[HLE17] Ag2Au intermetallic (No. 139), +2% biaxial strain parallel to (001): electronic density of states near the Fermi level (within about 0.2 eV) = 0.236 states/eV per atom, mean Fermi velocity ⟨vF⟩ = 12.73 10⁵ m/s
[rMS-RPBEl] Ti4Mg3 intermetallic (No. 191), lattice fixed to that of Ti4Al3: electronic density of states near the Fermi level (within about 0.2 eV) = 1.406 states/eV per atom
[r²SCAN] Ir3Al5 (P2/m): electronic density of states near the Fermi level (within about 0.2 eV) = 0.259 states/eV per atom
[LDA] hafnium titanium silicide HfTiSi (No. 129), +0.8% axial strain in the [110] direction: electronic density of states near the Fermi level (within about 0.2 eV) = 0.801 states/eV per atom, strain energy Es = 0.665 meV atom⁻¹, uniaxial stress σ (positive in tension) = 1.808 GPa
[LDA] ordered GaAs0.5Sb0.5 (No. 166): electronic density of states near the Fermi level (within about 0.2 eV) = 0.447 states/eV per atom, mean Fermi velocity ⟨vF⟩ = 9.842 10⁵ m/s
[TASK] antiperovskite Co4N, +1.5% biaxial strain parallel to (111): electronic density of states near the Fermi level (within about 0.2 eV) = 0.921 states/eV per atom, spin polarization near the Fermi level = -88.84 %, largest single-site spin moment (m_max) = 2.082 μ_B [measured: Co4N (Pm-3m): ordered moment = 1.48 μB (film, for Co, 300 K, XMCD)]
[LDA] hafnium nickel silicide HfNi2Si2 (No. 139), +1% axial strain in the [001] direction: electronic density of states near the Fermi level (within about 0.2 eV) = 0.532 states/eV per atom, strain energy Es = 0.655 meV atom⁻¹, uniaxial stress σ (positive in tension) = 1.759 GPa
[LDA] zinc tin silicide Zn5SnSi (No. 123): electronic density of states near the Fermi level (within about 0.2 eV) = 0.294 states/eV per atom